Task: estimate the PBEsol result for SnSi3C4 (P-43m) (at 12 GPa).
Answer: cell parameter a 4.441 Å, theoretical density 4.758 g/cm³, avg. NN distance rNN 1.903 Å, shortest Si–neighbor distance in the first coordination shell 1.879 Å, maximum first-shell Si–neighbour separation r_max 1.879 Å and volume strain εV -5.325 %

Task: estimate the PBE+U result for Gd₂Mn₂O₅ (No. 55).
Answer: cell parameter a 6.322 Å, unit-cell parameter b 11.55 Å and lattice constant c 3.543 Å

Task: estimate the PBE result for NaLiIr₂O₄ (No. 10) ((010) biaxial strain, ε = -2.4%).
Answer: cell parameter a 5.067 Å, unit-cell parameter b 3.267 Å, lattice constant c 5.453 Å, theoretical density 9.431 g/cm³, avg. NN distance rNN 2.125 Å and shortest Ir–neighbor distance in the first coordination shell 2.061 Å

Q: What does PBE give for In₈P₆AsSb (No. 8)?
A: The cell parameter a is 28.15 Å, the unit-cell parameter b is 4.291 Å, the lattice constant c is 7.439 Å, the theoretical density is 4.827 g/cm³, the avg. NN distance rNN is 2.600 Å and the angle β between the conventional lattice vectors a and c is 95.08 degrees.

Task: estimate the rev-vdW-DF2 result for WMoS₂Te₂ (No. 187).
Answer: cell parameter a 3.344 Å, lattice constant c 13.20 Å, theoretical density 7.782 g/cm³ and avg. NN distance rNN 2.583 Å

Q: What does PBE give for Ni₅Pd₃ (No. 139) ((001) biaxial strain, ε = -0.5%)?
A: The cell parameter a is 5.272 Å, the lattice constant c is 7.301 Å, the theoretical density is 10.03 g/cm³, the avg. NN distance rNN is 2.609 Å, the shortest Pd–neighbor distance in the first coordination shell is 2.609 Å and the maximum first-shell Pd–neighbour separation r_max is 2.636 Å.

Task: estimate the LDA result for In4PAs2Sb (Pm).
Answer: cell parameter a 6.082 Å, unit-cell parameter b 4.304 Å, lattice constant c 8.634 Å, theoretical density 5.598 g/cm³, avg. NN distance rNN 2.599 Å and angle β between the conventional lattice vectors a and c 90.03 degrees

Task: estimate the rVV10 result for TiSnSe₄ (No. 156) (ordered, space group P3m1, 0% unlike pairs).
Answer: cell parameter a 3.767 Å, lattice constant c 12.28 Å, theoretical density 5.306 g/cm³ and avg. NN distance rNN 2.681 Å

Task: estimate the PBE+D3(BJ) result for 1T-HfS2 (P-3m1).
Answer: cell parameter a 3.598 Å, lattice constant c 5.756 Å, theoretical density 6.243 g/cm³, avg. NN distance rNN 2.536 Å, shortest S–neighbor distance in the first coordination shell 2.536 Å and maximum first-shell S–neighbour separation r_max 2.536 Å
Experiment gives it a = 3.63, c = 5.86 Å (1T layered) and a density of 6 g/cm³ (hexagonal).

Q: What does PBEsol give for AuPb₄ (No. 68)?
A: The cell parameter a is 6.902 Å, the unit-cell parameter b is 12.07 Å, the lattice constant c is 6.775 Å, the theoretical density is 12.07 g/cm³, the avg. NN distance rNN is 2.936 Å and the shortest Au–neighbor distance in the first coordination shell is 2.936 Å.

Q: What does PBE give for GdPtHgMg (No. 216) (P = 4.5 GPa)?
A: The cell parameter a is 6.885 Å, the theoretical density is 11.75 g/cm³, the avg. NN distance rNN is 2.981 Å, the shortest Gd–neighbor distance in the first coordination shell is 2.981 Å, the maximum first-shell Gd–neighbour separation r_max is 2.981 Å and the volume strain εV is -4.840 %.

Task: estimate the r2SCAN result for a sheet of CrAsS4 (remark: not the ground state).
Answer: cell parameter a 7.293 Å, unit-cell parameter b 11.30 Å, avg. NN distance rNN 2.213 Å, distance between the outermost atomic planes 3.667 Å, shortest S–neighbor distance in the first coordination shell 2.145 Å and maximum first-shell S–neighbour separation r_max 2.459 Å

Q: What does PBE give for titanium dioxide(B) (-1% uniaxial deformation along [010])?
A: The cell parameter a is 12.34 Å, the unit-cell parameter b is 3.722 Å, the lattice constant c is 6.644 Å, the theoretical density is 3.637 g/cm³, the avg. NN distance rNN is 1.860 Å and the shortest Ti–neighbor distance in the first coordination shell is 1.777 Å.
In experiments on TiO2 (C2/m), a = 12.179, b = 3.741, c = 6.525 Å (powder, diffraction, on the paper's own axes). In experiments on unstrained TiO2 (TiO2(B), monoclinic, C2/m), the density is 3.73 g/cm³.

Task: estimate the PBEsol result for Zr₂VRu₃Si₃ (No. 38) (+4.5% uniaxial deformation along [001]).
Answer: cell parameter a 3.530 Å, unit-cell parameter b 11.08 Å, lattice constant c 6.919 Å, theoretical density 7.620 g/cm³, avg. NN distance rNN 2.517 Å and shortest Si–neighbor distance in the first coordination shell 2.354 Å

Task: estimate the PBE result for SnSi6C7 (R3m).
Answer: cell parameter a 3.166 Å, lattice constant c 54.63 Å, theoretical density 3.902 g/cm³ and avg. NN distance rNN 1.906 Å

Q: What does PBEsol give for Co₅PdNi₄ (No. 156) ((0001) biaxial strain, ε = -2.25%)?
A: The cell parameter a is 2.446 Å, the lattice constant c is 20.39 Å, the theoretical density is 9.990 g/cm³, the avg. NN distance rNN is 2.431 Å, the shortest Ni–neighbor distance in the first coordination shell is 2.425 Å and the maximum first-shell Ni–neighbour separation r_max is 2.660 Å.

Task: estimate the PBEsol result for K₂AgGaH₆ (No. 225) (P = 3 GPa).
Answer: cell parameter a 7.612 Å, theoretical density 3.943 g/cm³ and avg. NN distance rNN 2.013 Å

Q: What does PBE give for Cd7S6Se (R3m) (-1% biaxial strain in the (0001) plane)?
A: The cell parameter a is 4.178 Å, the lattice constant c is 73.03 Å, the theoretical density is 4.774 g/cm³, the avg. NN distance rNN is 2.569 Å, the shortest Cd–neighbor distance in the first coordination shell is 2.557 Å and the maximum first-shell Cd–neighbour separation r_max is 2.673 Å.

Q: What does PBE give for pyrite-type tin dioxide (No. 205)?
A: The cell parameter a is 5.170 Å, the theoretical density is 7.243 g/cm³ and the avg. NN distance rNN is 2.111 Å.
In experiments on SnO2 (P42/mnm), the density is 7 g/cm³ (288 to 298 K).

Q: What does LDA give for paraelectric LiNbO3 (R-3c)?
A: The cell parameter a is 5.120 Å, the lattice constant c is 13.55 Å, the theoretical density is 4.790 g/cm³ and the avg. NN distance rNN is 1.930 Å.
Measurements on it find a = 5.138, c = 13.499 Å (diffraction). Measurements on LiNbO3 (R3c) find a density of 4.64 g/cm³ (298 K).

Task: estimate the LDA result for CoFePt₂Ni₄ (No. 47) ((001) biaxial strain, ε = -1.6%).
Answer: cell parameter a 3.523 Å, unit-cell parameter b 3.530 Å, lattice constant c 7.290 Å, theoretical density 13.55 g/cm³, avg. NN distance rNN 2.494 Å and shortest Co–neighbor distance in the first coordination shell 2.494 Å

Q: What does r2SCAN give for CdZn4S5 (P3m1) (-2% biaxial strain in the (0001) plane)?
A: The cell parameter a is 3.785 Å, the lattice constant c is 32.38 Å, the theoretical density is 4.417 g/cm³, the avg. NN distance rNN is 2.337 Å, the shortest S–neighbor distance in the first coordination shell is 2.312 Å and the maximum first-shell S–neighbour separation r_max is 2.519 Å.

Task: estimate the PBEsol result for B2 NiMn (No. 221) (-4.5% uniaxial deformation along [111]).
Answer: cell parameter a 2.852 Å, theoretical density 8.152 g/cm³, avg. NN distance rNN 2.377 Å, shortest Ni–neighbor distance in the first coordination shell 2.377 Å, maximum first-shell Ni–neighbour separation r_max 2.500 Å and strain averaged over the two transverse directions 1.023 %
Experiment gives unstrained NiMn (β, cubic, Pm-3m) a = 2.97 Å (powder, precipitate isolated from aged Fe-Ni-Mn martensite, X-ray diffraction).

Q: What does PBEsol give for Hf₂TiCN₂ (No. 107) ((001) biaxial strain, ε = +0.5%)?
A: The cell parameter a is 3.169 Å, the lattice constant c is 13.30 Å, the theoretical density is 11.06 g/cm³, the avg. NN distance rNN is 2.163 Å, the shortest Hf–neighbor distance in the first coordination shell is 2.168 Å and the maximum first-shell Hf–neighbour separation r_max is 2.343 Å.

Task: estimate the PBEsol result for TaMo₂WAs₆ (No. 8) (+3% uniaxial deformation along [010]).
Answer: cell parameter a 13.12 Å, unit-cell parameter b 3.367 Å, lattice constant c 9.497 Å, theoretical density 9.561 g/cm³, avg. NN distance rNN 2.530 Å and shortest W–neighbor distance in the first coordination shell 2.523 Å

Q: What does PBEsol give for ordered AlP₀.₅Sb₀.₅ (No. 160) ((112̄0) biaxial strain, ε = -2.4%)?
A: The cell parameter a is 4.050 Å, the lattice constant c is 19.76 Å, the theoretical density is 3.595 g/cm³, the avg. NN distance rNN is 2.415 Å, the shortest Al–neighbor distance in the first coordination shell is 2.340 Å and the maximum first-shell Al–neighbour separation r_max is 2.615 Å.

Task: estimate the PBEsol result for Ba₂Pt₅Pd₅ (No. 65) ((001) biaxial strain, ε = -0.75%).
Answer: cell parameter a 5.382 Å, unit-cell parameter b 9.384 Å, lattice constant c 8.799 Å, theoretical density 13.32 g/cm³, avg. NN distance rNN 2.764 Å and shortest Pd–neighbor distance in the first coordination shell 2.691 Å

Q: What does r2SCAN give for LaCu₂Si₂ (No. 139) (+1.5% uniaxial deformation along [110])?
A: The cell parameter a is 4.172 Å, the lattice constant c is 9.846 Å, the theoretical density is 6.243 g/cm³, the avg. NN distance rNN is 2.577 Å, the shortest La–neighbor distance in the first coordination shell is 3.167 Å and the maximum first-shell La–neighbour separation r_max is 3.227 Å.
When unstrained LaCu2Si2 (ThCr2Si2 type, I4/mmm) is measured, a = 4.152, c = 9.932 Å (powder, 300 K, X-ray diffraction).

Q: What does PBEsol give for Al3In (I4/mmm) (-1% biaxial strain in the (001) plane)?
A: The cell parameter a is 4.189 Å.

Task: estimate the PBE result for Al4N3P (Pm) (+1% biaxial strain in the (001) plane).
Answer: cell parameter a 5.380 Å, unit-cell parameter b 3.332 Å, lattice constant c 5.751 Å, theoretical density 2.914 g/cm³, avg. NN distance rNN 1.968 Å and shortest N–neighbor distance in the first coordination shell 1.874 Å

Q: What does PBEsol give for TaTi₃Si₄ (No. 47) (-2% uniaxial deformation along [001])?
A: The cell parameter a is 3.586 Å, the unit-cell parameter b is 4.371 Å, the lattice constant c is 7.390 Å, the theoretical density is 6.264 g/cm³, the avg. NN distance rNN is 2.567 Å and the shortest Si–neighbor distance in the first coordination shell is 2.547 Å.

Task: estimate the PBEsol result for Pb₂CuWO₆ (No. 87) (+2% uniaxial deformation along [001]).
Answer: cell parameter a 5.306 Å, lattice constant c 9.053 Å, theoretical density 9.873 g/cm³, avg. NN distance rNN 2.078 Å, shortest Cu–neighbor distance in the first coordination shell 1.934 Å and maximum first-shell Cu–neighbour separation r_max 1.934 Å